DFT results

CuZrHf in P4/nmm, #129 / r2SCAN / bulk modulus: 121 GPa
monoclinic Y₂O₃ / r2SCAN / bulk modulus: 154 GPa [measured: bulk modulus 159 GPa (powder, pressure-volume equation of state)]